Pt5SrSi12 (space group C2/m) / r2SCAN / shear modulus 69 GPa / modulus of elasticity in tension 177 GPa
GaGeO3 (space group P-31m), Vac(Ga)^0 / r2SCAN / net magnetic moment of the vacancy supercell relative to the pristine supercell 1 Bohr magnetons
LiTmMo2O8 (space group P2/c), no spin / r2SCAN / compression modulus 92 GPa
rock-salt scandium(III) nitride, spin-paired calculation / r2SCAN+rVV10 / theoretical min. direct gap 1.27 eV [experiment: ScN (rock-salt, Fm-3m): smallest direct gap = 2.1 eV]
(101)-oriented Ru2LaB2 surface (space group Fddd) / r2SCAN / E_vac − E_F 3.5 eV
CaFe2O4-type strontium yttrate / r2SCAN / Wulff shape elongation 1.07 / Wulff shape flatness 1.156 / dominant facet family's share of the equilibrium crystal shape (ECS) area 27 % / mean specific surface energy of the Wulff polyhedron 1.23 J m⁻² / E_form (5 nm NP) -3.482 eV/atom / Wadell sphericity of the Wulff polyhedron 0.93
NaBaSn (space group Imm2), interstitial Co / r2SCAN, against HSE06's band edges / distance of the deepest charge transition level from the closer band edge 0.05 eV
ZnCdTeSe (space group R3m) / the study of doping limits (r2SCAN+rVV10, against HSE06's band edges) / n-type Fermi-level pinning position below the conduction band edge -0.43 eV / p-type Fermi level limit above E_v -0.63 eV
GaMoGe (space group P3212) / r2SCAN / theoretical electronic band gap 0.0 eV
(001)-oriented Sn15TiO32 surface (space group Fmmm) / r2SCAN / γ_surf 1.3 J m⁻²
ZnPt5Fe4 (space group C2/m) / r2SCAN / net magnetization 1.5 Bohr magnetons per atom
double perovskite MoMnBa2O6 (space group Fm-3m) / r2SCAN / atomic volume 14 Å³ per atom [experiment: volume = 13.62 Å³/atom (diffraction)]
kesterite copper zinc tin selenide (space group I-4), face: (0 0 1) / r2SCAN / A({001})/A_total from the Wulff construction 0.0 %
ZrCuSiAs-type ZnLaAsO, gap: HSE06, wavelength: 589, thickness: 500 / r2SCAN with independent particles and HSE06's gap, where absorption reaches 1 per μm (remark: 1.20 eV above the gap) / photon energy at which the absorption coefficient reaches 1 μm⁻¹ 2.55 eV
(113)-oriented V5GeSi2 surface (space group Fmmm) / r2SCAN / E_vac − E_F 4.5 eV
(100)-oriented Sn4NiLa2 surface (space group Amm2), spin-paired calculation / r2SCAN / E_vac − E_F 3.5 eV
(1-20)-oriented GaCo4Fe7 surface (space group P-1) / r2SCAN / γ_surf 2.4 J m⁻²
HfCoZn (space group Imma) / r2SCAN / compression modulus 136 GPa
AuTm (space group Cmcm) / r2SCAN (remark: 4f moments left out) / net magnetization 0.0 Bohr magnetons per atom
Ga11O15N (space group P1) / r2SCAN / shear modulus 90 GPa / modulus of elasticity in tension 234 GPa
Fe7Mn6 (space group P-1) / r2SCAN / maximum local magnetic moment 3.46 Bohr magnetons / μ_0M_s 0.00 T / magnitude of the spin polarisation P at the Fermi energy 0.00 %
(001)-oriented CdAgSr2 surface (space group Amm2) / RPA, on RPBE's structures (remark: relaxed again to a volume 10% larger than its try's) / adsorption energy of CO in the random phase approximation -0.19 eV
(10-10)-oriented V5CAs3 surface (space group P63/mcm) / r2SCAN / γ_surf 1.2 J m⁻²
LBO (LBO) (space group Pna21) / r2SCAN / net magnetization 0.0 Bohr magnetons per atom